Simulation summary

hexagonal ScFeGe [No. 189], (20$\bar{2}$1)-oriented surface by DFT (r2SCAN) => surface energy 1.60 J/m2
ErSiH [Cmcm] by DFT (r2SCAN) (remark: 4f moments left out) => magnetic moment 0.00 μB/atom
trigonal CsV$_{2}$Br$_{6}$ [No. 162] by hybrid DFT (HSE06) => calculated band gap 1.14 eV
BaVN2 [Cmce] by hybrid DFT (HSE06) => calculated least direct gap 1.31 eV, calculated band gap with spin-orbit coupling 1.20 eV
hexagonal NaTaSe$_{2}$ [No. 194] by r2SCAN+rVV10 => magnetic moment 0.00 μB/atom
Cr5Si3 [I4/mcm] by DFT (r2SCAN) => volume 12.2 Å³/atom [expt.: volume 12.18 Å³/atom (diffraction)]
Cd2SnSiP4 [I-4], pair: Si Sn by a learned potential => cost of the cheapest exchange of two atoms by a learned potential, in cells that it relaxed and DFT didn't 0.19 eV, height of the lowest other order in the smallest cells, or in any if it lies clearly below the crystal, by a learned potential, in cells that it relaxed and DFT didn't 1 meV per atom
orthorhombic Li$_{2}$BaAu$_{3}$ [No. 63] by r2SCAN+rVV10 => formation energy -0.59 eV/atom
tetragonal ZrAuGa$_{2}$ [No. 123] by DFT (r2SCAN) => shear modulus 53 GPa, Young's modulus 140 GPa
V2Mo2O11 [C2/c] by r2SCAN+U => formation energy -2.01 eV/atom
rhombohedral SrBiMnFeO$_{6}$ [No. 146] by r2SCAN+U+rVV10 => shear modulus 86 GPa, Young's modulus 218 GPa
Ca3Pd6Sn5 [Pmmn] by DFT (r2SCAN) => formation energy -0.72 eV/atom
cubic Al$_{5}$Se$_{8}$ [No. 216] by r2SCAN+rVV10, harmonic => lowest optical phonon at Γ (negative if imaginary) by r2SCAN 83 cm⁻¹, highest phonon at Γ without the LO shift by r2SCAN 350 cm⁻¹, lowest phonon among the waves that double the cell (negative if imaginary) by r2SCAN 45 cm⁻¹, most imaginary phonon (negative, or 0 if there is none) by r2SCAN 0 cm⁻¹, top of the phonon spectrum by r2SCAN 370 cm⁻¹, mean phonon frequency by r2SCAN 186 cm⁻¹
hexagonal CoSn [No. 194], (10$\bar{1}$2)-oriented surface by DFT (r2SCAN) => surface energy 1.36 J/m2
zincospiroffite (Zn$_{2}$Te$_{3}$O$_{8}$) by G0W0 from r2SCAN (with r2SCAN's spin-orbit coupling added) => calculated least direct gap by G0W0 with spin-orbit coupling 5.43 eV, calculated excess of the least direct gap over the band gap by G0W0 with spin-orbit coupling 0.00 eV
tetragonal Au$_{2}$CdBi [No. 123] by DFT (r2SCAN) => magnetic moment 0.00 μB/atom